DFT results

rock-salt YbSe [Fm-3m] | optB86b-vdW | isotropic shear modulus: 42.5 GPa | E (polycrystalline average): 102 GPa | orientation-averaged Poisson's ratio: 0.205 | elastic stiffness coefficient c11: 154 GPa | elastic stiffness coefficient c12: 9.8 GPa | elastic stiffness coefficient c13: 9.8 GPa
inverse spinel Fe2NiO4 [Imma] | optB86b-vdW | isotropic shear modulus: 60.0 GPa | E (polycrystalline average): 162 GPa | orientation-averaged Poisson's ratio: 0.352 [experiment: Fe2NiO4 (Fd-3m): shear modulus = 73.4 GPa (polycrystal, 298 K), Young's modulus = 180 GPa, Poisson's ratio = 0.327 (polycrystal, 298 K)]
NaSi3BO8 [P-1] | r²SCAN+D3 | isotropic shear modulus: 51.4 GPa | E (polycrystalline average): 127 GPa | orientation-averaged Poisson's ratio: 0.233 | elastic stiffness coefficient c11: 232 GPa | elastic stiffness coefficient c12: 14.1 GPa | elastic stiffness coefficient c13: 52.4 GPa
rock-salt CaO [Fm-3m] | BLYP | isotropic shear modulus: 72.0 GPa | E (polycrystalline average): 175 GPa | orientation-averaged Poisson's ratio: 0.214 | elastic stiffness coefficient c11: 190 GPa | elastic stiffness coefficient c12: 57.8 GPa | elastic stiffness coefficient c13: 57.8 GPa [experiment: shear modulus = 80.59 GPa (300 K), Young's modulus = 181 GPa (polycrystal, 273 K), Poisson's ratio = 0.21 (lime), C11 = 226 GPa, C12 = 59 GPa (NaCl type, single crystal, 298 K, adiabatic)]
CuCs2Cl4 [Pnma] | LDA | isotropic shear modulus: 5.49 GPa | E (polycrystalline average): 15.1 GPa | orientation-averaged Poisson's ratio: 0.371 | elastic stiffness coefficient c11: 31.8 GPa | elastic stiffness coefficient c12: 9.4 GPa | elastic stiffness coefficient c13: 16.2 GPa
orthorhombic GaLaO3 | r²SCAN+D3 | isotropic shear modulus: 90.0 GPa | E (polycrystalline average): 232 GPa | orientation-averaged Poisson's ratio: 0.290 | elastic stiffness coefficient c11: 302 GPa | elastic stiffness coefficient c12: 108 GPa | elastic stiffness coefficient c13: 117 GPa
monazite CePO4 | GGA-PBE | isotropic shear modulus: 47.5 GPa | E (polycrystalline average): 124 GPa | orientation-averaged Poisson's ratio: 0.300 | elastic stiffness coefficient c11: 225 GPa | elastic stiffness coefficient c12: 69.5 GPa | elastic stiffness coefficient c13: 69.3 GPa [experiment: shear modulus = 58 GPa (polycrystal), Young's modulus = 150 GPa (polycrystal)]
skutterudite Os4CeP12 | rVV10 | isotropic shear modulus: 115 GPa | E (polycrystalline average): 278 GPa | orientation-averaged Poisson's ratio: 0.211 | elastic stiffness coefficient c11: 318 GPa | elastic stiffness coefficient c12: 81.4 GPa | elastic stiffness coefficient c13: 81.4 GPa
iodargyrite (AgI) | revTPSS | isotropic shear modulus: 4.83 GPa | E (polycrystalline average): 13.7 GPa | orientation-averaged Poisson's ratio: 0.416 | elastic stiffness coefficient c11: 34.1 GPa | elastic stiffness coefficient c12: 25.1 GPa | elastic stiffness coefficient c13: 22.3 GPa [experiment: shear modulus = 4.4 GPa (β), Young's modulus = 12 GPa (β), Poisson's ratio = 0.4 (β), C11 = 29.3 GPa (295 K), C12 = 21.3 GPa (wurtzite, 298 K), C13 = 19.6 GPa (wurtzite, 298 K)]
NaOsO3 [Pnma] | optB86b-vdW | isotropic shear modulus: 91.8 GPa | E (polycrystalline average): 231 GPa | orientation-averaged Poisson's ratio: 0.259 | elastic stiffness coefficient c11: 283 GPa | elastic stiffness coefficient c12: 72.2 GPa | elastic stiffness coefficient c13: 147 GPa
monoclinic MnCuO2 | PBE0 | isotropic shear modulus: 46.0 GPa | E (polycrystalline average): 122 GPa | orientation-averaged Poisson's ratio: 0.332 | elastic stiffness coefficient c11: 119 GPa | elastic stiffness coefficient c12: 53.9 GPa | elastic stiffness coefficient c13: 73.3 GPa
MnB4 [P21/c] | GGA-PBE | isotropic shear modulus: 240 GPa | E (polycrystalline average): 557 GPa | orientation-averaged Poisson's ratio: 0.162 | elastic stiffness coefficient c11: 524 GPa | elastic stiffness coefficient c12: 88.5 GPa | elastic stiffness coefficient c13: 103 GPa
calcite-type CoCO3 | r²SCAN+U | isotropic shear modulus: 61.5 GPa | E (polycrystalline average): 160 GPa | orientation-averaged Poisson's ratio: 0.301 | elastic stiffness coefficient c11: 267 GPa | elastic stiffness coefficient c12: 113 GPa | elastic stiffness coefficient c13: 83.9 GPa
Ga5Y3O12 [Ia-3d] | vdW-DF3-opt2 | isotropic shear modulus: 83.5 GPa | E (polycrystalline average): 214 GPa | orientation-averaged Poisson's ratio: 0.283 | elastic stiffness coefficient c11: 268 GPa | elastic stiffness coefficient c12: 113 GPa | elastic stiffness coefficient c13: 113 GPa [experiment: shear modulus = 92 GPa (garnet, single crystal, average from measured elastic constants, Brillouin scattering), Young's modulus = 235 GPa (garnet, single crystal, average from measured elastic constants, Brillouin scattering), Poisson's ratio = 0.28 (garnet, single crystal, average from measured elastic constants, Brillouin scattering), C11 = 290.3 GPa (garnet, single crystal, 300 K), C12 = 117.3 GPa (garnet, single crystal, 300 K)]
fluorite-type SrCl2 [Fm-3m] | SCAN | isotropic shear modulus: 19.1 GPa | E (polycrystalline average): 49.8 GPa | orientation-averaged Poisson's ratio: 0.303 | elastic stiffness coefficient c11: 81.1 GPa | elastic stiffness coefficient c12: 22.8 GPa | elastic stiffness coefficient c13: 22.8 GPa [experiment: shear modulus = 16.1 GPa (fluorite), Poisson's ratio = 0.313 (fluorite, 300 K, Hill average of single-crystal constants, pulse ultrasonic elastic constants), C11 = 70.2 GPa (195 K, ultrasonic pulse echo), C12 = 16.4 GPa (195 K, ultrasonic pulse echo)]
rutile FeF2 | HSE06+D3 (remark: D3 may have made this false) | isotropic shear modulus: 35.3 GPa | E (polycrystalline average): 95.6 GPa | orientation-averaged Poisson's ratio: 0.354 | elastic stiffness coefficient c11: 126 GPa | elastic stiffness coefficient c12: 98.2 GPa | elastic stiffness coefficient c13: 91.1 GPa [experiment: C11 = 126.5 GPa (1.5 K), C12 = 98.7 GPa (at 1.5 K), C13 = 88.81 GPa (298 K)]